Calculated properties

When an O substitutional on P (O$_\text{P}$) (site 5 of 5) in Ga$_2$Al$_3$P$_5$ (Cm, monoclinic) (1/15 substitution) is calculated with HLE16, the net spin magnetisation per cell is 1.009 μ_B and the maximum local spin moment is 0.303 μ_B. When a Cd substitutional on Bi (Cd$_\text{Bi}$) in Bi$_2$Fe$_4$O$_9$ (Pbam, orthorhombic) (1/4 substitution) is calculated with r2SCAN (remark: not the ground state), the net spin magnetisation per cell is 39 μ_B and the maximum local spin moment is 4.035 μ_B. We ran HSE06 on a (11$\bar{2}$0) slab of Sc$_4$InBiN$_2$ (P$\bar{6}$m2, hexagonal) (6.6 Å slab) and found that its theoretical bandgap energy is 0.00 eV. We ran r2SCAN on Zn$_3$S$_2$Se (P31m, trigonal) and found that its theoretical widest gap in the density of states around E$_F$ is 2.359 eV and its theoretical energy separation between the highest filled and lowest empty states is 2.359 eV. When a neutral W vacancy (site 2 of 2) in TaW2MoSe8 (Cm) (24-atom cell) is calculated with HSE06+D3(BJ), the electronic density of states near the Fermi level (within about 0.4 eV) is 0.157 states/eV per atom. We ran LDA on the (11-20) surface of Cd4ZnS5 (R3m) (4.0 Å film) (remark: doubtful: it includes the strain energy of another functional's geometry) and found that its surface energy σ is 0.48 J m-2. We ran HSE06 on a (110) slab of MgIrZn (I4mm, tetragonal) (17.8 Å slab) (remark: doubtful: it includes the strain energy of another functional's geometry) and found that its surface energy σ is 1.65 J m-2. We ran r2SCAN+D4 on a (110) slab of Al$_2$SiS (I$\bar{4}$2d, tetragonal) (11.7 Å slab) and found that its theoretical direct band gap is 0.962 eV. We ran PBEsol on Zn3CdHg4Te8 (Cm) and found that its ΔH$_f$ is -0.23 eV atom⁻¹. We ran r2SCAN on a neutral O vacancy defect (Vac$_\text{O}$) (2-fold site) in Ba$_3$MnGe$_2$O$_8$ (P$\bar{3}$m1, trigonal) (supercell size: 28 atoms, reference: pure elements) and found that its energy of formation is 3.67 eV. We ran HSE12 on a Zr substitutional on Mo (Zr$_\text{Mo}$) in α-MoO$_3$ (Pnma, orthorhombic) (with 25% zirconium) and found that its theoretical widest gap in the density of states around E$_F$ is 2.363 eV and its theoretical energy separation between the highest filled and lowest empty states is 2.363 eV. Experimentally, undoped MoO3 (orthorhombic layered, Pnma) has a band gap of 3.0 eV. When a Co substitutional on Si (Co$_\text{Si}$) in Fe$_2$Al$_3$Si (Fd$\bar{3}$m, cubic) (1/4 substitution) is calculated with optPBE-vdW, the substitutional energy is 1.18 eV. We ran r2SCAN+rVV10+SOC on Hf$_5$S$_7$Se$_3$ (Cm, monoclinic) and found that its hole effective mass (harmonic mean over directions) is 0.395 mₑ. We ran r2SCAN+rVV10 on NbW$_3$Co$_3$NiGe$_4$ (Pm, monoclinic) and found that its electronic density of states near the Fermi level (within about 0.4 eV) is 0.632 states/eV per atom and its alloy formation enthalpy from the Pm parent compounds NbW$_3$Ni$_4$Ge$_4$ and NbW$_3$Co$_4$Ge$_4$ is 5.821 meV atom⁻¹. When a Cu substitutional on Ca (Cu$_\text{Ca}$) in Ca$_6$MoO$_8$ (I4/mmm, tetragonal) (1/12 substitution) is calculated with PBEsol+U, the electronic density of states near the Fermi level (within about 0.4 eV) is 0.214 states/eV per atom, the spin polarisation in the vicinity of the Fermi level is 99.94 %, the net spin magnetisation per cell is 3 μ_B and the maximum local spin moment is 1.674 μ_B. When Sr$_2$Bi$_2$O$_5$ (P2$_1$/m, monoclinic) is calculated with r2SCAN, the unit-cell edge length a is 7.430 Å, the lattice parameter b is 6.188 Å and the length of lattice vector c is 7.664 Å. We ran r2SCAN on a (101) slab of BaRh$_2$Ge$_2$ (I4/mmm, tetragonal) (11.8 Å slab) and found that its surface energy σ is 1.27 J m-2. When the (11-20) surface of HfZrC (P3m1) (8.2 Å film) is calculated with PBEsol, the WF is 3.22 eV. When Y$_3$Ta$_6$ON$_{11}$ (Cm, monoclinic) (distant dopant pair) is calculated with vdW-DF-cx, the electronic density of states near the Fermi level (within about 0.4 eV) is 0.227 states/eV per atom. We ran r2SCAN+D3(BJ) on Ga$_5$Al$_3$Se$_7$S (P3m1, trigonal) and found that its ΔH$_f$ is -0.75 eV atom⁻¹. When V$_3$CrPt$_{12}$ (Im$\bar{3}$m, cubic) is calculated with SCAN+rVV10, the electronic density of states near the Fermi level (within about 0.4 eV) is 0.872 states/eV per atom, the spin polarisation in the vicinity of the Fermi level is 51.56 % and the maximum local spin moment is 3.379 μ_B. We ran PBEsol on a (010) slab of Bi$_2$O$_3$ (Pbcn, orthorhombic) (5.2 Å slab) and found that its CBM depth below vacuum is 2.19 eV. We ran WC on the (100) surface of Rh2Pt (I4/mmm) (6.8 Å film) and found that its electronic density of states near the Fermi level (within about 0.2 eV) is 1.863 states/eV per atom. We ran HSE03 on a (11$\bar{2}$0) slab of Sc$_4$RhAu$_2$Ag (R$\bar{3}$m, rhombohedral) (7.1 Å slab) (remark: doubtful: it includes the strain energy of another functional's geometry) and found that its surface energy σ is 1.19 J m-2.